Relaxed structures from a DFT study of Ru on Zr's site in ZrSiO4 (I41/amd)

They can include metastable forms and reference structures, such as a clean host or a free molecule. Learned potentials proposed many of the starting structures, and made any amorphous part.

A periodic cell (O64RuSi16Zr15, charge -1, atomic moments summing to 4.8 μB), relaxed in r2SCAN with forces of up to 0.19 eV/Å left:
96
Lattice="6.6226 -6.6226 5.988 6.6226 6.6226 5.988 -6.6226 -6.6226 5.988" pbc="T T T"
O -1.23 -1.66 2.68
O 1.218 -1.659 2.68
Si -0.006 -1.66 3.746
Zr 3.308 1.653 3.745
O 3.306 -2.881 4.167
O 3.306 -0.439 4.168
O -0.006 -2.884 4.811
O -0.006 -0.436 4.813
Zr -0.006 -4.974 5.244
Si 3.3 -1.66 5.244
O -4.532 -4.977 5.664
O -2.095 -4.969 5.671
O 2.083 -4.97 5.671
O 4.52 -4.977 5.664
O 2.084 1.649 5.671
O 4.52 1.657 5.664
O 2.061 -1.66 6.298
O 4.484 -1.661 6.345
Si -3.318 -4.971 6.74
Si 3.306 -4.971 6.74
Zr -0.005 -1.662 6.741
Ru 6.618 -1.659 6.741
Si 3.306 1.651 6.74
Zr 6.616 4.963 6.738
O 6.616 -3.792 7.136
O 6.617 0.472 7.136
O -0.005 -6.189 7.171
O 6.616 -6.216 7.182
O -0.006 -3.752 7.159
O 6.617 2.897 7.183
O -3.32 -6.194 7.808
O 3.307 -6.194 7.809
O -3.312 -3.757 7.816
O 3.3 -3.757 7.816
O 3.3 0.437 7.816
O 3.307 2.873 7.809
Zr -3.314 -8.282 8.238
Zr 3.302 -8.282 8.235
Si -0.006 -4.966 8.239
Si 6.617 -4.977 8.235
Zr 3.32 -1.66 8.231
Si 6.617 1.657 8.235
O -1.228 -8.283 8.644
O 1.216 -8.283 8.644
O -1.226 -1.66 8.66
O 1.214 -1.66 8.661
O 5.348 -1.661 8.75
O 7.886 -1.66 8.75
O -1.232 -4.951 9.3
O 1.22 -4.951 9.3
O 5.396 -4.971 9.313
O 7.837 -4.971 9.312
O 7.837 1.65 9.312
O 5.397 1.65 9.313
Si -0.006 -8.283 9.726
Zr 3.302 -4.969 9.733
Si -0.006 -1.66 9.734
Si 6.617 -1.66 9.742
Zr 3.304 1.648 9.734
Zr 9.931 1.648 9.735
O 3.305 -9.503 10.155
O 3.305 -7.063 10.156
O 3.286 -2.887 10.169
O 9.948 -2.887 10.169
O 3.286 -0.433 10.169
O 9.948 -0.434 10.168
O -0.006 -9.552 10.719
O -0.006 -7.014 10.718
O -0.006 -2.881 10.808
O 6.616 -2.883 10.824
O -0.006 -0.44 10.808
O 6.617 -0.438 10.824
Zr -0.006 -11.579 11.239
Si 3.311 -8.283 11.232
Zr -0.006 -4.987 11.239
Zr 6.618 -4.968 11.23
Si 3.3 -1.66 11.229
Si 9.934 -1.66 11.229
O 2.091 -4.966 11.652
O 4.528 -4.973 11.659
O 2.128 -8.283 12.333
O 4.55 -8.283 12.286
O 2.086 -1.66 12.309
O 4.523 -1.661 12.297
O 8.71 -1.66 12.297
O 11.148 -1.66 12.309
Si 3.305 -4.972 12.728
Zr 6.618 -1.66 12.728
O 6.617 -6.191 13.147
O 6.617 -3.754 13.159
O 3.312 -6.186 13.804
O 3.304 -3.749 13.797
Zr 3.29 -8.284 14.219
Si 6.617 -4.977 14.227
O 5.39 -4.992 15.287
O 7.844 -4.991 15.288

A periodic cell (O64RuSi16Zr15, charge +1, atomic moments summing to 2.9 μB), relaxed in r2SCAN with forces of up to 0.27 eV/Å left:
96
Lattice="6.6226 -6.6226 5.988 6.6226 6.6226 5.988 -6.6226 -6.6226 5.988" pbc="T T T"
O -1.225 -1.661 2.661
O 1.214 -1.66 2.662
Si -0.006 -1.661 3.73
Zr 3.313 1.648 3.746
O 3.357 -2.879 4.178
O 3.358 -0.442 4.178
O -0.006 -2.874 4.813
O -0.006 -0.449 4.813
Si 3.404 -1.66 5.248
Zr -0.006 -4.959 5.25
O -4.544 -4.972 5.665
O -2.101 -4.964 5.668
O 2.09 -4.965 5.667
O 4.533 -4.971 5.665
O 2.089 1.643 5.667
O 4.532 1.651 5.665
O 2.167 -1.661 6.318
O 4.651 -1.66 6.335
Si -3.325 -4.969 6.738
Si 3.314 -4.968 6.738
Zr -0.007 -1.657 6.708
Si 3.313 1.647 6.738
Zr 6.618 4.963 6.731
Ru 6.617 -1.66 7.024
O 6.617 -6.118 7.15
O -0.005 -3.733 7.146
O -0.005 -6.176 7.164
O 6.617 -3.646 7.188
O 6.616 0.327 7.189
O 6.617 2.797 7.151
O -3.32 -6.186 7.817
O 3.307 -6.185 7.816
O -3.344 -3.74 7.804
O 3.331 -3.74 7.804
O 3.331 0.418 7.803
O 3.308 2.864 7.816
Zr -3.303 -8.284 8.233
Zr 3.292 -8.284 8.238
Si -0.006 -4.95 8.227
Si 6.617 -4.927 8.247
Zr 3.244 -1.66 8.242
Si 6.617 1.607 8.249
O -1.215 -1.661 8.646
O 1.203 -1.661 8.646
O 5.434 -1.66 8.65
O -1.22 -8.284 8.656
O 1.208 -8.284 8.655
O 7.801 -1.659 8.651
O -1.232 -4.926 9.288
O 1.221 -4.925 9.288
O 5.396 -4.94 9.312
O 7.838 -4.941 9.312
O 5.395 1.619 9.312
O 7.839 1.619 9.312
Zr 3.3 -4.975 9.736
Si -0.006 -1.66 9.736
Zr 3.297 1.655 9.734
Zr 9.936 1.655 9.732
Si -0.005 -8.282 9.755
Si 6.617 -1.66 9.803
O 3.324 -2.87 10.146
O 9.91 -2.871 10.147
O 3.324 -0.449 10.147
O 9.911 -0.449 10.148
O 3.254 -9.503 10.167
O 3.254 -7.063 10.166
O -0.006 -9.552 10.738
O -0.006 -7.008 10.733
O -0.006 -2.877 10.808
O 6.617 -2.888 10.818
O -0.007 -0.443 10.807
O 6.617 -0.433 10.82
Zr -0.005 -11.575 11.191
Si 3.208 -8.282 11.235
Zr -0.006 -4.988 11.19
Zr 6.615 -4.986 11.242
Si 3.309 -1.66 11.235
Si 9.925 -1.66 11.235
O 2.078 -4.972 11.653
O 4.521 -4.978 11.656
O 1.961 -8.282 12.323
O 4.443 -8.284 12.306
O 2.083 -1.66 12.297
O 4.532 -1.66 12.302
O 8.703 -1.66 12.303
O 11.15 -1.66 12.298
Si 3.298 -4.975 12.726
Zr 6.615 -1.662 12.779
O 6.616 -6.211 13.136
O 6.617 -3.767 13.152
O 3.28 -6.204 13.791
O 3.302 -3.758 13.804
Zr 3.366 -8.282 14.229
Si 6.616 -4.992 14.214
O 5.391 -5.015 15.278
O 7.842 -5.015 15.277

A periodic cell (O64RuSi16Zr15, charge +1, atomic moments summing to 2.9 μB), relaxed in r2SCAN with forces of up to 0.14 eV/Å left:
96
Lattice="6.6226 -6.6226 5.988 6.6226 6.6226 5.988 -6.6226 -6.6226 5.988" pbc="T T T"
O -1.217 -1.659 2.667
O 1.225 -1.659 2.676
Si 0.002 -1.654 3.743
Zr 3.301 1.648 3.74
O 3.393 -2.872 4.187
O 3.37 -0.434 4.184
O -0.001 -2.873 4.819
O -0.001 -0.431 4.809
Zr 0.002 -4.972 5.241
Si 3.42 -1.65 5.262
O -4.531 -4.968 5.663
O -2.088 -4.967 5.661
O 2.092 -4.961 5.659
O 4.532 -4.975 5.662
O 4.543 1.646 5.67
O 2.097 1.654 5.655
O 2.173 -1.657 6.312
O 4.648 -1.636 6.382
Si -3.31 -4.967 6.734
Si 3.312 -4.966 6.736
Zr 0.017 -1.657 6.721
Ru 6.705 -1.548 6.717
Si 3.313 1.655 6.737
Zr 6.623 4.986 6.755
O -0.002 -6.183 7.144
O 6.635 -3.633 7.085
O 6.647 0.368 7.124
O 6.621 2.815 7.143
O 6.623 -6.11 7.164
O 0.002 -3.74 7.171
O -3.315 -6.184 7.815
O 3.319 -6.187 7.811
O -3.314 -3.739 7.803
O 3.3 -3.746 7.811
O 3.312 0.434 7.808
O 3.312 2.877 7.811
Zr -3.302 -8.277 8.242
Zr 3.308 -8.276 8.231
Si -0.001 -4.975 8.225
Si 6.627 -4.854 8.206
Si 6.627 1.617 8.236
Zr 3.296 -1.654 8.256
O -1.213 -8.253 8.648
O 1.202 -1.653 8.642
O 7.749 -1.686 8.584
O 1.222 -8.234 8.657
O -1.223 -1.653 8.653
O 5.315 -1.632 8.756
O -1.214 -4.991 9.312
O 1.207 -5.006 9.317
O 5.407 -4.887 9.285
O 7.843 -4.904 9.287
O 5.403 1.61 9.292
O 7.849 1.63 9.294
Si 0.001 -8.338 9.712
Zr 3.319 -4.96 9.724
Si -0.004 -1.657 9.729
Si 6.58 -1.657 9.74
Zr 3.302 1.646 9.73
Zr 9.944 1.66 9.735
O 9.902 -0.447 10.147
O 3.263 -9.498 10.167
O 3.289 -7.052 10.164
O 3.264 -2.883 10.172
O 9.923 -2.873 10.151
O 3.271 -0.433 10.171
O 0.028 -9.601 10.692
O -0.001 -2.88 10.803
O 6.64 -2.869 10.814
O 0.001 -0.458 10.822
O 6.662 -0.435 10.803
O -0.029 -7.178 10.893
Zr 0.001 -11.612 11.21
Si 3.27 -8.273 11.225
Zr 6.625 -4.958 11.217
Zr -0.001 -4.937 11.198
Si 3.294 -1.657 11.238
Si 9.931 -1.658 11.235
O 4.528 -4.966 11.646
O 2.078 -4.987 11.657
O 4.471 -8.282 12.316
O 2.023 -8.248 12.335
O 2.081 -1.659 12.319
O 4.528 -1.655 12.296
O 8.72 -1.661 12.313
O 11.163 -1.655 12.294
Si 3.308 -4.971 12.724
Zr 6.627 -1.652 12.72
O 6.622 -6.197 13.125
O 6.625 -3.749 13.157
O 3.292 -6.199 13.791
O 3.314 -3.751 13.802
Zr 3.329 -8.282 14.248
Si 6.623 -4.988 14.21
O 5.397 -5.02 15.275
O 7.846 -5.017 15.277

A periodic cell (O168RuSi42Zr41, charge -2), relaxed in r2SCAN:
252
Lattice="-13.2452 0 5.988 -6.6226 -13.2452 0 3.3113 3.3113 14.9701" pbc="T T T"
O -4.526 -8.277 0.355
Si -3.31 -4.963 0.745
O -6.622 -12.822 1.204
O -6.622 -10.386 1.164
Ru -6.623 -8.278 1.243
O -9.931 -12.815 1.817
O -3.297 -6.17 1.829
O -3.313 -3.741 1.818
Si -6.623 -11.577 2.244
Si -6.622 -4.979 2.245
Zr -3.312 -1.655 2.245
O -5.399 -1.651 2.673
O -1.222 -1.658 2.673
O -7.958 -8.28 2.855
O -5.289 -8.281 2.856
O -12.031 -11.602 3.314
O -7.839 -11.584 3.334
O -7.838 -4.972 3.335
O -5.406 -4.972 3.335
Zr -9.933 -11.578 3.739
Zr -9.931 -4.977 3.741
Zr -3.314 -4.977 3.742
Si -6.622 -1.655 3.739
Si -6.624 -8.279 3.784
O -9.986 -9.511 4.184
O -9.985 -7.045 4.184
O -3.264 -7.045 4.185
O -9.935 -2.879 4.167
O -3.31 -2.876 4.168
O -3.311 -0.434 4.168
O -13.235 -9.495 4.804
O -13.235 -7.052 4.804
O -6.622 -2.871 4.815
O -6.624 -0.435 4.813
O 0 -0.439 4.816
O -6.624 -9.502 4.856
O -6.625 -7.055 4.854
Zr -13.249 -11.584 5.23
Zr -6.624 -11.587 5.242
Si -9.955 -8.278 5.234
Zr -13.248 -4.956 5.235
Zr -6.621 -4.969 5.243
Si -9.932 -1.657 5.235
Si -3.31 -1.655 5.237
O -17.762 -11.602 5.651
O -15.33 -11.589 5.664
O -11.16 -11.599 5.665
O -8.717 -11.589 5.668
O -11.158 -4.953 5.669
O -8.716 -4.965 5.67
O -4.528 -4.965 5.671
O -2.085 -4.956 5.67
O -15.327 -8.276 6.274
O -11.163 -8.276 6.325
O -8.728 -8.278 6.307
O -4.523 -8.279 6.308
O -11.148 -1.657 6.311
O -8.712 -1.657 6.308
O -4.53 -1.655 6.309
O -2.089 -1.655 6.309
Si -16.555 -11.592 6.732
Si -9.939 -11.59 6.734
Zr -13.263 -8.272 6.727
Zr -6.625 -8.277 6.744
Si -9.937 -4.964 6.737
Si -3.307 -4.965 6.741
Zr -6.622 -1.654 6.732
Zr -13.246 -1.625 6.726
O -13.245 -10.368 7.156
O -6.626 -10.373 7.172
O -13.244 -6.178 7.158
O -6.628 -6.184 7.17
O -13.244 -3.736 7.159
O -6.626 -3.743 7.16
O -6.624 0.437 7.159
O 0.001 0.433 7.162
O -16.543 -10.385 7.815
O -9.939 -10.372 7.808
O -9.938 -6.184 7.809
O -3.307 -6.188 7.808
O -9.933 -3.745 7.811
O -3.309 -3.743 7.809
O -9.935 0.431 7.804
O -3.314 0.435 7.803
Si -13.246 -11.586 8.229
Zr -16.577 -8.277 8.193
Zr -9.942 -8.278 8.227
Zr -3.31 -8.277 8.232
Si -13.244 -4.956 8.228
Si -6.624 -4.962 8.234
Zr -9.936 -1.652 8.232
Zr -3.31 -1.658 8.235
Si -0.001 1.651 8.236
O -14.466 -8.278 8.639
O -12.028 -8.277 8.662
O -7.849 -8.278 8.654
O -5.408 -8.282 8.655
O -12.021 -1.658 8.662
O -7.844 -1.655 8.652
O -5.407 -1.651 8.653
O -1.214 -1.653 8.653
O -18.652 -11.584 9.322
O -14.462 -11.593 9.304
O -12.025 -11.586 9.3
O -14.459 -4.955 9.306
O -12.022 -4.963 9.302
O -7.844 -4.961 9.305
O -5.401 -4.961 9.295
O -1.222 1.647 9.305
O 1.22 1.652 9.306
Zr -16.561 -11.577 9.728
Si -13.257 -8.279 9.721
Si -6.629 -8.282 9.727
Zr -9.927 -4.966 9.733
Zr -3.308 -4.968 9.744
Si -13.245 -1.655 9.727
Si -6.626 -1.653 9.727
Si 0.005 -1.653 9.727
Zr -3.311 1.652 9.731
O -3.312 -7.074 10.149
O -3.31 -2.86 10.149
O -3.313 -0.432 10.134
O -16.509 -9.511 10.173
O -9.934 -9.5 10.152
O -9.934 -7.06 10.154
O -9.931 -2.874 10.155
O -9.93 -0.434 10.153
O -13.252 -9.498 10.797
O -6.641 -9.506 10.791
O -13.252 -7.06 10.796
O -6.629 -7.061 10.794
O -13.242 -2.875 10.8
O -6.627 -2.873 10.795
O -6.636 -0.43 10.791
O 0.017 -0.43 10.792
Si -16.542 -8.278 11.224
Si -9.931 -8.282 11.225
Si -3.311 -8.294 11.226
Zr -13.246 -4.968 11.222
Zr -6.598 -4.967 11.231
Si -9.928 -1.652 11.226
Si -3.311 -1.64 11.227
Zr -6.623 1.652 11.225
Zr 0 1.655 11.232
O -11.152 -4.969 11.648
O -8.712 -4.969 11.649
O -4.527 -4.967 11.609
O -2.09 -4.967 11.607
O -17.776 -11.595 11.657
O -15.334 -11.6 11.654
O -4.532 1.645 11.651
O -2.095 1.643 11.651
O 2.094 1.669 11.652
O -15.331 -8.279 12.311
O -11.155 -8.284 12.292
O -8.712 -8.282 12.297
O -4.551 -8.338 12.265
O -11.151 -1.653 12.295
O -8.711 -1.655 12.299
O -4.55 -1.597 12.266
O -2.071 -1.595 12.265
Zr -13.246 -8.279 12.722
Zr -6.607 -8.273 12.722
Si -9.93 -4.971 12.721
Si -3.308 -4.967 12.722
Zr -13.243 -1.657 12.721
Zr -6.605 -1.663 12.723
Zr -0.015 -1.663 12.723
Si -3.313 1.63 12.731
Si -9.931 1.651 12.723
O -13.244 -10.37 13.147
O -6.635 -10.372 13.145
O -13.236 -6.187 13.142
O -6.609 -6.183 13.137
O -6.609 -3.751 13.137
O -13.234 -3.748 13.143
O -6.633 0.438 13.143
O 0.012 0.438 13.145
O -3.309 -6.3 13.588
O -3.309 -3.633 13.587
O -16.554 -10.373 13.792
O -9.937 -10.379 13.788
O -9.939 -6.194 13.788
O -9.939 -3.748 13.789
O -9.933 0.433 13.797
O -3.312 0.422 13.81
Zr -9.929 -8.29 14.217
Zr -3.311 -8.186 14.233
Si -13.236 -4.968 14.217
Si -6.579 -4.967 14.231
Zr -9.928 -1.659 14.219
Zr -3.309 -1.747 14.234
Si -6.625 1.653 14.218
Si 0 1.656 14.218
O -14.46 -8.282 14.644
O -12.023 -8.281 14.637
O -7.848 -8.281 14.646
O -5.416 -8.29 14.634
O -12.023 -1.655 14.639
O -7.848 -1.655 14.648
O -5.416 -1.643 14.634
O -1.205 -1.643 14.634
O -14.461 -4.966 15.277
O -12.018 -4.969 15.287
O -7.855 -4.967 15.257
O -5.409 -4.966 15.326
O -7.845 1.654 15.29
O -5.407 1.653 15.291
O -1.218 1.656 15.292
O 1.217 1.656 15.292
Si -13.239 -8.281 15.715
Si -6.623 -8.282 15.714
Zr -9.922 -4.972 15.715
Si -6.622 -1.651 15.716
Zr -3.312 1.625 15.709
Zr -9.934 1.659 15.72
O -16.556 -9.504 16.121
O -9.938 -9.508 16.137
O -9.937 -7.068 16.138
O -9.935 -2.872 16.14
O -3.31 -2.859 16.135
O -9.936 -0.435 16.142
O -3.31 -0.423 16.174
O -13.229 -9.505 16.78
O -13.237 -7.061 16.782
O -6.638 -7.074 16.798
O -13.238 -2.874 16.781
O -6.636 -2.858 16.799
O -6.621 -0.429 16.787
Si -9.938 -8.289 17.21
Zr -13.26 -4.967 17.215
Zr -6.607 -4.966 17.176
Si -9.937 -1.654 17.215
Zr -6.621 1.656 17.216
O -11.154 -4.966 17.636
O -8.716 -4.966 17.619
O -8.715 1.665 17.64
O -4.532 1.657 17.642
O -15.317 -8.337 18.253
O -11.157 -8.281 18.283
O -11.158 -1.654 18.285
O -8.718 -1.643 18.287
Zr -13.261 -8.272 18.709
Si -9.929 -4.962 18.701
Si -9.933 1.682 18.719
O -13.258 -6.183 19.125
O -13.259 -3.751 19.124
O -6.612 2.872 19.133
O -9.935 0.446 19.778
O -9.932 2.89 19.798
Si -13.29 -4.966 20.216
O -12.019 -1.654 20.636

A periodic cell (O168RuSi42Zr41, atomic moments summing to 3.8 μB), relaxed in r2SCAN:
252
Lattice="-13.2452 0 5.988 -6.6226 -13.2452 0 3.3113 3.3113 14.9701" pbc="T T T"
O -4.595 -8.273 0.378
Si -3.314 -4.965 0.748
O -6.624 -10.273 1.129
O -6.623 -12.725 1.165
O -9.933 -12.802 1.82
O -3.31 -6.182 1.824
O -3.312 -3.744 1.819
Si -6.624 -11.504 2.236
Si -6.623 -5.043 2.236
Zr -3.311 -1.65 2.242
O -5.405 -1.67 2.665
O -1.216 -1.628 2.663
O -7.88 -8.275 2.76
O -5.374 -8.274 2.758
O -12.029 -11.587 3.318
O -7.843 -11.526 3.306
O -5.404 -11.523 3.306
O -7.842 -5.023 3.306
O -5.403 -5.021 3.306
Zr -9.937 -11.581 3.741
Zr -9.936 -4.965 3.743
Zr -3.308 -4.964 3.739
Si -6.623 -1.664 3.739
Si -6.627 -8.274 3.779
O -9.965 -9.495 4.182
O -9.965 -7.05 4.182
O -3.291 -7.051 4.181
O -9.933 -2.873 4.168
O -3.309 -2.869 4.162
O -3.311 -0.43 4.162
O -13.261 -9.491 4.819
O -13.261 -7.054 4.82
O -6.623 -2.885 4.807
O -6.625 -0.44 4.808
O 0.002 -0.414 4.807
O -6.627 -9.491 4.854
O -6.627 -7.055 4.852
Zr -13.248 -11.588 5.237
Zr -6.624 -11.573 5.244
Zr -13.248 -4.954 5.243
Zr -6.622 -4.972 5.243
Si -9.933 -1.651 5.238
Si -3.31 -1.65 5.236
Si -9.954 -8.272 5.251
O -17.779 -11.579 5.661
O -15.34 -11.584 5.662
O -11.158 -11.585 5.663
O -8.717 -11.584 5.658
O -11.157 -4.957 5.668
O -8.716 -4.959 5.661
O -4.528 -4.958 5.658
O -2.086 -4.957 5.662
O -15.397 -8.271 6.316
O -11.174 -8.27 6.323
O -8.73 -8.271 6.32
O -4.529 -8.275 6.318
O -8.714 -1.651 6.311
O -4.531 -1.651 6.306
O -11.154 -1.643 6.31
O -2.088 -1.648 6.306
Si -16.56 -11.58 6.735
Si -9.936 -11.582 6.733
Zr -13.27 -8.268 6.736
Si -9.934 -4.958 6.737
Si -3.308 -4.96 6.732
Zr -6.622 -1.652 6.734
Zr -13.244 -1.623 6.738
Zr -6.629 -8.272 6.752
O -13.254 -10.361 7.158
O -6.626 -10.368 7.171
O -13.251 -6.171 7.161
O -6.627 -6.178 7.168
O -13.245 -3.725 7.163
O -6.626 -3.74 7.159
O -6.625 0.443 7.157
O 0.001 0.44 7.161
O -16.557 -10.362 7.81
O -9.935 -10.363 7.807
O -9.934 -6.177 7.811
O -3.309 -6.181 7.803
O -9.933 -3.738 7.808
O -3.308 -3.74 7.803
O -9.938 0.445 7.808
O -3.31 0.443 7.803
Si -13.248 -11.582 8.23
Zr -9.943 -8.271 8.236
Zr -3.311 -8.276 8.232
Si -6.625 -4.956 8.235
Si -13.244 -4.949 8.232
Zr -9.932 -1.647 8.232
Zr -3.31 -1.649 8.227
Si -0.001 1.656 8.238
Zr -16.567 -8.272 8.257
O -12.026 -1.626 8.65
O -14.467 -8.27 8.654
O -12.033 -8.269 8.657
O -7.847 -8.27 8.663
O -5.407 -8.272 8.662
O -5.404 -1.651 8.654
O -1.215 -1.652 8.654
O -7.842 -1.65 8.657
O -14.466 -11.583 9.304
O -12.028 -11.581 9.302
O -14.462 -4.953 9.306
O -12.023 -4.954 9.306
O -7.842 -4.955 9.309
O -5.402 -4.957 9.3
O -1.221 1.656 9.309
O 1.219 1.655 9.309
Zr -16.555 -11.581 9.728
Zr -9.935 -11.581 9.728
Si -13.25 -8.27 9.731
Si -6.627 -8.273 9.735
Zr -9.929 -4.96 9.732
Zr -3.307 -4.962 9.721
Si 0.003 -1.652 9.73
Si -13.243 -1.635 9.726
Si -6.622 -1.649 9.729
O -3.309 -7.061 10.147
O -3.308 -2.864 10.145
O -3.312 -0.426 10.14
O -16.538 -9.496 10.168
O -9.937 -9.491 10.154
O -9.936 -7.051 10.158
O -9.935 -2.867 10.153
O -9.935 -0.428 10.154
O -13.248 -9.49 10.803
O -6.629 -9.495 10.803
O -6.626 -7.053 10.809
O -13.247 -7.05 10.802
O -13.241 -2.858 10.795
O -6.623 -2.868 10.805
O -6.626 -0.428 10.799
O 0.006 -0.432 10.801
Zr -13.245 -11.584 11.227
Si -16.552 -8.273 11.237
Si -9.933 -8.272 11.228
Si -3.311 -8.283 11.216
Zr -13.239 -4.957 11.224
Zr -6.607 -4.961 11.228
Si -9.932 -1.649 11.227
Si -3.31 -1.643 11.214
Zr -0.002 1.659 11.23
O -17.777 -11.59 11.649
O -4.525 -4.963 11.619
O -2.09 -4.963 11.617
O -15.336 -11.59 11.652
O -11.142 -4.96 11.654
O -8.699 -4.962 11.658
O -4.53 1.658 11.652
O -2.093 1.657 11.653
O 2.092 1.662 11.653
O -15.333 -8.274 12.31
O -11.151 -8.274 12.302
O -8.713 -8.274 12.3
O -4.534 -8.3 12.283
O -11.151 -1.651 12.3
O -8.711 -1.655 12.299
O -4.533 -1.627 12.282
O -2.087 -1.626 12.282
Zr -13.242 -8.272 12.726
Zr -6.62 -8.274 12.726
Si -9.92 -4.964 12.727
Si -3.308 -4.963 12.701
Zr -6.618 -1.651 12.725
Zr -0.002 -1.652 12.725
Zr -13.242 -1.648 12.721
Si -9.934 1.656 12.723
Si -3.312 1.655 12.727
O -13.232 -6.179 13.144
O -13.232 -3.741 13.142
O -6.623 0.439 13.148
O -13.242 -10.366 13.151
O -6.625 -10.365 13.151
O -6.572 -6.181 13.162
O -6.572 -3.744 13.161
O 0.002 0.439 13.151
O -3.309 -6.223 13.704
O -3.309 -3.703 13.703
O -16.558 -10.37 13.794
O -9.933 -10.373 13.802
O -9.917 -6.183 13.801
O -9.917 -3.746 13.802
O -9.933 0.437 13.796
O -3.311 0.437 13.803
Zr -9.93 -8.281 14.224
Zr -3.311 -8.253 14.189
Si -13.229 -4.96 14.217
Si -6.554 -4.963 14.236
Zr -9.93 -1.653 14.223
Zr -3.31 -1.672 14.189
Si -6.62 1.657 14.221
Si -0.001 1.659 14.222
O -14.46 -8.272 14.647
O -12.021 -8.271 14.646
O -7.839 -8.272 14.645
O -5.4 -8.267 14.646
O -12.022 -1.654 14.645
O -7.839 -1.654 14.646
O -5.399 -1.659 14.644
O -1.222 -1.659 14.644
O -14.453 -4.96 15.283
O -12.01 -4.962 15.291
O -7.786 -4.963 15.3
O -5.341 -4.962 15.35
O -7.84 1.656 15.294
O -5.401 1.65 15.294
O -1.22 1.653 15.296
O 1.22 1.668 15.295
Si -13.24 -8.274 15.719
Si -6.62 -8.27 15.718
Zr -9.916 -4.967 15.715
Si -6.618 -1.656 15.718
Zr -3.312 1.634 15.721
Zr -9.935 1.655 15.717
Ru -3.313 -4.962 15.767
O -16.555 -9.501 16.13
O -9.933 -9.505 16.144
O -9.929 -7.059 16.14
O -3.312 -2.963 16.1
O -9.928 -2.876 16.145
O -3.312 -0.51 16.135
O -9.933 -0.437 16.144
O -13.237 -9.497 16.788
O -13.239 -7.056 16.794
O -6.625 -7.053 16.795
O -13.24 -2.871 16.792
O -6.624 -2.873 16.795
O -6.621 -0.436 16.792
Si -9.935 -8.28 17.212
Zr -13.253 -4.962 17.212
Zr -6.621 -4.961 17.242
Si -9.934 -1.655 17.217
Zr -6.624 1.657 17.214
O -11.162 -4.963 17.641
O -8.725 -4.963 17.639
O -4.529 1.638 17.633
O -8.715 1.659 17.642
O -15.332 -8.301 18.27
O -11.154 -8.274 18.286
O -11.154 -1.655 18.289
O -8.717 -1.652 18.293
Zr -13.248 -8.274 18.713
Si -9.946 -4.961 18.715
Si -9.935 1.663 18.715
O -13.294 -6.181 19.148
O -13.294 -3.744 19.146
O -6.619 2.878 19.134
O -9.936 0.447 19.791
O -9.934 2.882 19.791
Si -13.316 -4.962 20.221
O -12.028 -1.651 20.634
